Compound	Symmetry	Case	Theory	Remark	Result	lab value
CmZnPO	R-3m	-	DFT (r2SCAN)	-	mass per unit volume 8.62 g/cc; signed distance to the hull of all other phases (positive above) -95 meV per atom; cohesive energy 4.83 eV/atom	-
trigonal GaAl2As3	P3m1, No. 156	-	r²SCAN+rVV10	-	cell volume per atom 22.6 Å^3/atom	-
monoclinic MgSi2O5	P2/c, No. 13	-	hybrid DFT (HSE06)	-	calculated minimum direct band gap 6.89 eV	-
tetragonal HgAl2SiSe4S2	P-4, No. 81	-	r²SCAN+rVV10	-	shear modulus μ 17 GPa; modulus of elasticity in tension 44 GPa	-
tetragonal CoIr2Pt2Al4	I4/mmm, No. 139	-	DFT (r2SCAN)	-	enthalpy of formation -0.88 eV/atom	-
monoclinic magnesium metaniobate	C2/c, No. 15	-	hybrid DFT (HSE06)	-	cell volume per atom 12.7 Å^3/atom	MgNb2O6 (Pbcn): volume = 11.31 Å³/atom (diffraction)
orthorhombic TlAgCd2Se2S2	Fmm2, No. 42	-	DFT (r2SCAN)	-	r2SCAN high-frequency relative permittivity 8.80	-
(530) orthorhombic ordered In0.2Al0.8N surface	Cmc21, No. 36	-	DFT (r2SCAN)	-	surface energy per unit area 2.24 J/m^2	-
GaAl3Sb4	P-43m	-	the study of doping limits (r²SCAN+rVV10, against HSE06's band edges)	-	n-type dopability limit below the conduction-band minimum (CBM) -0.40 eV; EF − EV at the p-type doping limit -0.55 eV; minimum of the electron and hole doping limits -0.55 eV	-
(201) tetragonal Ca6NiAu5 surface	P4/mmm, No. 123	NSP calculation	DFT (r2SCAN)	-	surface energy per unit area 0.77 J/m^2	-
(110) cubic Fe3Cd2B surface	P4132, No. 213	-	DFT (r2SCAN)	perhaps lowered by a distortion	surface energy per unit area 0.97 J/m^2	-
TiB2	C2/m	-	DFT (r2SCAN)	-	mass per unit volume 4.23 g/cc; signed distance to the hull of all other phases (positive above) 346 meV per atom; cohesive energy 6.46 eV/atom; DOS at EF 0.19 per eV per atom	TiB2 (P6/mmm): density = 4.5 g/cm³ (pore-free); TiB2 (hexagonal, P6/mmm): cohesive energy = 6.53 eV per atom (atomization energy from thermochemical data at 298 K)
monoclinic SbAsO4	P21/m, No. 11	-	DFT (r2SCAN)	-	cell volume per atom 15.3 Å^3/atom	volume = 14.65 Å³/atom (diffraction)
MgZrCo4	F-43m	-	DFT (r2SCAN)	-	cell volume per atom 13.5 Å^3/atom	-
monoclinic HgCdBe3Se5	Cc, No. 9	-	DD-r²SCANH with spin-orbit coupling	-	calculated Eg 2.88 eV	-
rhombohedral Ge2Si17	R3, No. 146	-	hybrid DFT (HSE06)	-	calculated Eg 1.12 eV	-